DFT results

Crystal	Symmetry	System	lab value	Method	Remark	Volume [Å³/atom]
InAlPAs	P3m1	at 2 GPa	-	GFN1-xTB (tight binding)	-	23
ordered Mg₀.₅Cd₀.₅S₀.₅Se₀.₅	P3m1	pressurized to 1.5 GPa	-	WC	-	25
Ba2SrZn3O6	C2	-	-	HISS	-	16
scheelite LuVO₄	-	(110) plane strained biaxially by +1%	unstrained LuVO4 (I41/amd): volume 12.80 Å³/atom (298 K, diffraction)	r²SCAN	-	11
HfZr₂SSe₅	Cm	-	-	HSE06+D3	-	25
Hf₂GaP	Cmcm	-	-	HSE06	-	18
Cu₂TlAlOSe₃	P1	-	-	HSE06	-	21
RbLuTe₂	P6₃/mmc	-	-	LDA	-	33
BeCd₄SSe₄	R3m	-	-	r2SCAN+D4+SOC	-	25
ordered PbGe₀.₅Sn₀.₅	Pmm2	pressurized to 1.5 GPa	-	HSEsol	-	33
CuAuCdSnTe₄	I4̄	-	-	HSE06	-	32
Zr2PtS2Se4	P3m1	-	-	rVV10	-	24
MnAl	P4/mmm	-	-	HSEsol	doubtful	14
RuGa₂	Fddd	-	-	GGA-PBEsol	-	14
LaGa₂	P6/mmm	-	volume 23.72 Å³/atom (293 K, diffraction)	optB88-vdW	-	24
L21 ScPt₂In	-	-	-	AM05+SOC	-	17
Ti3Mo3Ge2Si	P-62m	-	-	LDA	-	15
CuAuIn₂S₄	I4̄	-	-	r²SCAN	-	23
MoIr₂Cu	P4/mmm	-	-	r²SCAN	-	14
Co₃NiGeSi₃	R3	-	-	r2SCAN+rVV10	-	11
ordered Ta₀.₅Nb₀.₅CoSi	P4̄m2	(001) plane strained biaxially by -0.75%	-	GGA-PBEsol	-	14
ordered Mg₀.₅Cd₀.₅Se	R3m	-	-	HSE06	-	28
Sc₆Co₃RuNi₂	I4mm	-	-	r²SCAN	-	16
Mg₃RhGa₂	Immm	uniaxial strain ε = +2% along [100]	-	GGA-PBEsol	-	18
ordered Ga₀.₇₅Al₀.₂₅N	P3m1	-	-	GGA-PBEsol	-	11
ZrSn₂S₃Se₃	P3m1	-	-	HSE06+D3(BJ)	-	23
Cs₂SnF₆	P3̄m1	-	-	revPBE0+SOC	-	22
CaBi₂SnO₆	R3	uniaxial strain ε = +1% along [112̄0]	-	MACE-MPA-0 (machine-learned potential)	-	15
beta-TeO₃	-	uniaxial strain ε = +0.8% along [0001]	unstrained TeO3 (R-3c): volume 11.35 Å³/atom (diffraction)	r²SCAN	-	11
ordered Mg₀.₅Zn₀.₅Se₀.₅S₀.₅	Pna2₁	-	-	HSE06	-	23
tetragonal KN₃	I4/mcm	-	volume 16.62 Å³/atom (diffraction)	PET-MAD-S 1.6 (machine-learned potential)	-	16
ordered Sr₀.₅Ca₀.₅O₂	C2/m	-	-	GGA-PBEsol	-	14